First-principles data

formula & space group & case & lab value & functional & remark & result \\
\hline
MnCoGa(100) & I4mm & film 4.4 angstroms in thickness & - & HSE & doubtful & work function φ 3.71 eV \\
Al$_2$Ge$_2$O$_7$ & P2$_1$/m & - & - & DD-r2SCANH & - & computed largest E$_g$ near the Fermi energy 6.750 eV; computed E$_{LUMO}$ − E$_{HOMO}$ 6.750 eV \\
BaMg2PtAu & I4mm & (100) surface, 8.7 Å film & - & HSE & doubtful: it includes the strain energy of another functional's geometry & surface energy σ 0.79 J/m2 \\
Ti$_4$AuInC$_2$(11$\bar{2}$0) & P$\bar{6}$m2 & film 7.7 angstroms in thickness & - & HSE & doubtful: it includes the strain energy of another functional's geometry & surface energy σ 2.24 J/m2 \\
Mg$_3$La$_3$PdAu$_2$(10$\bar{1}$0) & P$\bar{6}$2m & film 6.7 angstroms in thickness & - & r²SCAN & - & work function φ 2.75 eV \\
Ag$_3$Zn$_3$In(0001) & P6$_3$/m & film 4.6 angstroms in thickness & - & GGA-PBEsol & - & surface energy σ 0.82 J/m2 \\
mercury(I) sulfate & P2/c & - & - & rev-vdW-DF2 & - & hole conductivity effective mass (directional harmonic mean) 0.498 m₀ \\
Rb$_3$AuSn$_4$(100) & Pmmn & film 7.1 angstroms in thickness & - & r²SCAN & - & ionization potential 3.07 eV \\
K$_2$MnI$_5$ & I4mm & - & - & HSE & - & computed largest E$_g$ near the Fermi energy 2.224 eV; computed E$_{LUMO}$ − E$_{HOMO}$ 0.656 eV; maximum local spin moment 4.190 Bohr magnetons \\
CaY2Se4 & Imma & (110) surface, 8.7 Å film & - & HSEsol+SOC & - & computed minimum vertical band gap 2.378 eV \\
IrPTe(001) & P2$_1$/c & film 6.0 angstroms in thickness & - & LDA & doubtful: it includes the strain energy of another functional's geometry & surface energy σ 1.10 J/m2 \\
Ti4NiGaN2 & P-6m2 & - & - & HSE & - & computed E$_{gap}$ 0.00 eV \\
iron trigallide & P4$_2$/mnm & rhenium-for-iron substitution (Re$_\text{Fe}$), on 1 of 8 sublattice sites & - & PBEsol+DMFT & - & largest paramagnetic-state d-shell local moment at long times 0.715 Bohr magnetons; max. instantaneous d moment 1.810 Bohr magnetons \\
Mg$_3$NiIn$_3$Ge$_2$ & P31m & neutral germanium-on-magnesium antisite (Ge$_\text{Mg}$), 27-atom simulation cell & - & r2SCAN+rVV10 & - & density of states within about 0.4 eV of the Fermi energy 0.259 states/eV per atom \\
HfTi$_7$Ta$_4$Fe$_4$ & C2/m & - & - & MACE-MPA-0 (machine-learned potential) & - & heat of formation -0.11 eV atom⁻¹ \\
La6InSn2 & P-62m & (10-10) surface, 7.5 Å film & - & r²SCAN & - & nearest-neighbor distance averaged over all atoms 3.212 Å; z$_{max}$ − z$_{min}$ of the slab's atomic positions 6.095 Å; minimum interatomic distance 3.141 Å \\
germanium monoselenide & R$\bar{3}$m & nanosheet, thickness of 4 layers & GeSe (orthorhombic (GeS-type, Pnma)): ionisation energy 5.47 eV (photoemission) & TPSS & - & ionization potential 4.43 eV \\
Rb$_2$ReFCl$_5$ & I4mm & neutral rubidium vacancy (V$_\text{Rb}$), 36-atom simulation cell & - & r2SCAN+rVV10 & - & net magnetic moment of the simulation cell (spin only) 11 Bohr magnetons; maximum local spin moment 1.483 Bohr magnetons \\
WRuNiSi$_3$ & R3m & - & - & MACE-MPA-0 (machine-learned potential) & without LO-TO splitting & highest-frequency Γ mode without LO–TO splitting 308 cm⁻¹ \\
Sc$_5$SbTe$_5$ & P$\bar{1}$ & neutral tellurium vacancy (V$_\text{Te}$) (site 3 of 3), relative to the pure elements, supercell of 33 atoms & - & GGA-PBEsol & - & E$_{form}$ 3.64 eV \\
Ba2In2O5 & Ima2 & Cd substituting for In (6-fold site), 1 in 8 & - & r2SCAN+rVV10 & - & substitution energy E$_{sub}$ 2.73 eV \\
Hf$_2$CoAl$_8$ & P4/mmm & - & - & LDA & - & density of states within about 0.4 eV of the Fermi energy 0.373 states/eV per atom \\
ScSeS(110) & C2/m & film 14.5 angstroms in thickness & - & r2SCAN+SOC & doubtful: it includes the strain energy of another functional's geometry & surface energy σ 0.82 J/m2 \\
Ra$_2$Sn(111) & Fm$\bar{3}$m & film 9.8 angstroms in thickness & - & SCAN+rVV10 & - & ionization potential 2.20 eV \\
Ta$_2$Cu$_3$ & I4/mmm & zinc-for-copper substitution (Zn$_\text{Cu}$) (next to 8 Cu and 4 Ta), on 1 of 15 sublattice sites & - & r²SCAN & - & cell parameter a 2.776 Å; c lattice constant 18.49 Å; avg. dopant–NN distance (12 neighbors) 2.692 Å; relative change in mean atomic volume 0.581 % \\
FeIrCo$_4$ & Pmmm & - & - & GGA-PBEsol & not the ground state & bulk modulus B 225 GPa \\
6H-lead(II) iodide & P3m1 & nanosheet, layer count 1 & - & rev-vdW-DF2 & - & heat of formation -0.87 eV atom⁻¹ \\
BaNiF4 & Cmc21 & (010) surface, 21.6 Å film & - & HSE & - & magnetic moment 0.33 Bohr magnetons per atom \\
SrPt$_2$CuSi$_2$ & - & (10$\bar{1}$0) slab, thickness ≈ 11 Å, indices referred to the ordered cell, Co substituted for the outermost Pt & - & GGA-PBEsol & - & density of states within about 0.2 eV of the Fermi energy 0.707 states/eV per atom; maximum local spin moment 0.924 Bohr magnetons \\
Hf3Co4Ge2Si2 & C2/m & Y substituting for Hf (6-fold site), 1 in 9 & - & r²SCAN & - & cell parameter a 7.521 Å; b-axis lattice constant 12.77 Å; c lattice constant 3.755 Å; avg. dopant–NN distance (6 neighbors) 2.778 Å; relative change in mean atomic volume 1.331 % \\
Ca5Ge3O11 & P-1 & Ga substituting for Ge (site 2 of 3), 1 in 6 & - & r2SCAN+D3(BJ) & - & substitution energy E$_{sub}$ 2.40 eV \\
Li$_7$Mn$_5$O$_{12}$ & P2/m & ruthenium-for-manganese substitution (Ru$_\text{Mn}$) (site 1 of 3), on 1 of 10 sublattice sites & - & r²SCAN & doubtful & density of states within about 0.4 eV of the Fermi energy 0.069 states/eV per atom; spin polarization near the Fermi level 87.65 %; net magnetic moment of the simulation cell (spin only) 31 Bohr magnetons; maximum local spin moment 3.438 Bohr magnetons \\